DFT results

Measurements on unstrained CuCl (zincblende, F-43m) find a band gap of 3.43 eV (4.2 K, direct). DFT (LDA) predicts that zinc-blende CuCl (+1% uniaxial strain along [001]) has a calculated smallest direct gap of 0.519 eV.
mBJ gives Sc2TaNbO8 (space group P2) a calculated smallest direct gap of 4.429 eV.
PBE0@PBE predicts that Li2TaNbO6 (space group R-3) (+3% biaxial strain in the (0001) plane) has a calculated smallest direct gap of 5.385 eV.
Experimentally, InP0.6As0.4 (alloy, F-43m) has a band gap of 0.93 eV (film, 4 K, photoluminescence). DFT-PBE predicts that ordered InP$_{0.6}$As$_{0.4}$ (space group Cm) (-0.5% uniaxial strain along [001]) (remark: doubtful: the gap is so narrow that the bands may be crossed or inverted) has a calculated smallest direct gap of 0.033 eV.
In the lab, unstrained SiO2 (P42/mnm) shows an optical gap of 8.75 eV (single crystal, 290 K, optical absorption threshold). DFT-PBEsol predicts that SiO2 (space group Pccn) (+1.6% biaxial strain in the (100) plane) has a calculated smallest direct gap of 5.473 eV.
Experiment gives unstrained LaOBiS2 (tetragonal layered, CeOBiS2 type, P4/nmm) a band gap of 1.0 eV (powder, diffuse reflectance). HSE06@PBE predicts that LaOBiS$_{2}$ (space group P4/nmm) (-0.75% uniaxial strain along [110]) has a calculated smallest direct gap of 1.255 eV.
B3LYP gives HgBe$_{3}$S$_{2}$Te$_{2}$ (space group R3m) a calculated smallest direct gap of 1.991 eV.
Experiment gives unstrained TlBr (Pm-3m) a smallest direct gap of 3.05 eV (optical). DFT-PBEsol gives cubic TlBr (space group Pm$\bar{3}$m) (on the lattice of TlI) a calculated smallest direct gap of 2.005 eV.